First-principles data

1. ordered Sn0.5Ge0.5Sb2S4 [#8]: PBE (remark: doubtful: it includes the strain energy of another functional's geometry) formation energy -0.2 eV per atom
2. Mn3Cd2O8 [#12]: LDA net magnetic moment 0.7 μB per atom
3. Cu2Ni3SbO8 [R-3m]: CHGNet 0.3.0 (machine-learned potential) (remark: without LO-TO splitting) highest zone-center phonon frequency 502 cm⁻¹
4. In3GaSe4 [P3m1], +1% biaxial strain in the (0001) plane: HSE06@PBE theoretical band gap 0.8 eV
5. Ti2NbHfO8 [#47], -1% biaxial strain in the (100) plane: MACE-MPA-0 (machine-learned potential) volume 12 Å³ per atom
6. Al2GaP3 [#156]: PBE density 2.874 g/cm³, mean distance to the nearest neighbour 2.382 Å, lattice constant a 3.894 Å, lattice constant c 9.533 Å, mean distance from the P site to its 4 nearest neighbours 2.384 Å
7. orthorhombic ZnGeN2, +4.5% biaxial strain in the (001) plane: PBEsol longest distance from Ge to its first shell of neighbours 1.923 Å, strain normal to the (001) plane -2.283 %
8. ordered YSc0.5In1.5N3 [#5], +0.8% uniaxial strain along [001]: PBEsol (remark: doubtful) hole mass (harmonic mean over directions) 0.558 m_e
9. B2NP [#156]: GFN1-xTB (tight binding) volume 10 Å³ per atom
10. GaInCdO4 [#160]: SevenNet-l3i5+D3(BJ) (machine-learned potential) (remark: without LO-TO splitting) highest zone-center phonon frequency 597 cm⁻¹
11. Sn2TiS6, atomically thin sheet, +2.25% biaxial strain in its plane: TPSS ionization potential 6.7 eV
12. Al2S3 [#167], +2% biaxial strain in the (0001) plane: SevenNet-l3i5 (machine-learned potential) volume 18 Å³ per atom
13. Ag2KSbS4 [#121]: PBE volume 27 Å³ per atom [experimental value: volume = 25.01 Å³/atom (diffraction)]
14. VBi2O5 [#36]: PBE+U net magnetic moment 0.0 μB per atom
15. AgInO [#67]: PBE density of states within about 0.4 eV of the Fermi level 0.128 states/eV per atom
16. AlGa5Sb6 [#156]: PBE0@PBE theoretical smallest direct gap 1.359 eV
17. ordered WSe1.5S0.5, atomically thin sheet, +2% biaxial strain in its plane: PW91 theoretical smallest direct gap 1.519 eV
18. W2ThLaB8 [#38], +1.5% biaxial strain in the (001) plane: r²SCAN density of states within about 0.4 eV of the Fermi level 0.249 states/eV per atom, energy relative to the unstrained cell 7.590 meV/atom, mean in-plane stress, positive in tension 6.711 GPa
19. Cs2AgInCl6 double perovskite [Fm-3m]: PBE lowest optical phonon at the zone centre (negative if imaginary) 31.65 cm⁻¹
20. VMo2WTe8 [#6], +1% biaxial strain in the (001) plane, other dimensions held: PBE density of states within about 0.4 eV of the Fermi level 0.372 states/eV per atom
21. CoMnS [#216]: revPBE density of states within about 0.4 eV of the Fermi level 0.639 states/eV per atom, spin polarisation near the Fermi level 94.98 %, largest spin moment on one atom 3.260 μB
22. 15R-SiC [#160], +0.5% uniaxial strain along [0001]: WC mean electron effective mass 0.35 electron masses [experimental value: unstrained SiC (15R, R3m): electron mass = 1 m_e]
23. ZnSiN2 [#160]: PBEsol+D3(BJ) volume 10 Å³ per atom
24. CuCo [#25], +1.5% biaxial strain in the (001) plane, other dimensions held: PBEsol density of states within about 0.2 eV of the Fermi level 1.111 states/eV per atom, spin polarisation near the Fermi level -68.98 %, largest spin moment on one atom 1.642 μB, mean in-plane stress, positive in tension 6.294 GPa